Simulation summary

Bi1 I3 in P3̄1m, nanosheet, 2 layers thick by LDA → ionization potential 6.55 eV; vs lab value: Bi1 I3 (R-3): ionisation energy = 6.3 eV (film, ultraviolet photoelectron spectroscopy)
S5 Se1 Sn2 Ta1 in Cm by PBE+D3(BJ) → average layer-to-layer distance 5.814 Å
ZnTe in R3m, under +2% of biaxial strain in the (111) plane by PBE0 → computed largest energy gap near the Fermi level 2.354 eV, computed gap between the highest occupied and lowest unoccupied levels 2.354 eV; vs lab value: unstrained ZnTe (F-43m): band gap = 2.26 eV (bulk)
C3 Hf4 N1 in Pm3̄m by PET-OMAD-S (machine-learned potential) → energy of mixing ΔE_mix (reference states: HfN and HfC, both in space group Fm3̄m) -65.21 meV/atom
Pb2 Se1 Sn1 Te2 in Imm2, (100) slab, 8.9 Å thick by r2SCAN → computed minimum direct band gap 0.740 eV
Al6 N5 P1 in P3m1, neutral missing nitrogen atom (V(N)) (site 2 of 5), 36-site supercell, all Δμ = 0 relative to the elemental phases by PBEsol → energy of formation 5.83 eV
Al1 Sb1 in F4̄3m, germanium on the antimony site (Ge(Sb)), 1 out of 16 by PBE → substitutional energy 0.76 eV
As1 Nb2 P1 in Imm2, (010) slab, 5.1 Å thick by PBEsol → surface energy per unit area 2.79 J/m²
Mo3 S8 Ta1 in P6̄m2, arsenic on the sulfur site (As(S)) (site 1 of 4), 1 out of 24 by r2SCAN+D3(BJ) → substitutional energy 2.53 eV
N1 W1 in P3m1 by r2SCAN+D3(BJ) → electronic DOS in a window of about ±0.4 eV centered on the Fermi energy 0.625 states/eV per atom
C1 Ge2 Si2 Sn1 in P3m1, neutral missing silicon atom (V(Si)) (next to 4 Ge), 24-site supercell, all Δμ = 0 relative to the elemental phases by PET-MAD-S 1.6 (machine-learned potential) → energy of formation 2.53 eV
Ge3 Si1 W2 in Amm2, (010) slab, 9.4 Å thick by PBE → work function Φ 4.42 eV